Simulation summary

| compound | symmetry | method | volume [Å³/atom] | experiment |
|---|---|---|---|---|
| Aurivillius-phase Sr2Bi4Ti5O18 | Aea2, #41 | HSE | 12.7 | - |
| A15 V3Sb | Pm-3n, #223 | r²SCAN | 14.8 | volume = 14.71 Å³/atom (diffraction) |
| Ga4SnSb2Se | I-42m, #121 | HSE06+D3 | 26.8 | - |
| InAlO2 | R-3m, #166 | r2SCAN+rVV10 | 11.6 | - |
| Sc5Pd2 | Cccm, #66 | r²SCAN | 20.8 | - |
| 1T-hafnium(IV) selenide | - | r2SCAN+D4 | 25.7 | - |
| MnFeCo6 | Amm2 | r²SCAN | 11.3 | - |
| Li4Sc2O5 | Cmmm, #65 | r²SCAN | 10.2 | - |
| AgSc5S8 | F-43m, #216 | r²SCAN | 22.1 | - |
| Ra4OF6 | P42/nmc, #137 | r²SCAN | 23.7 | - |
| NaTl3Th2Te6 | C2/m, #12 | r2SCAN+rVV10 | 36.1 | - |
| Ge2Te | Cmcm, #63 | r2SCAN+D4 | 28.0 | - |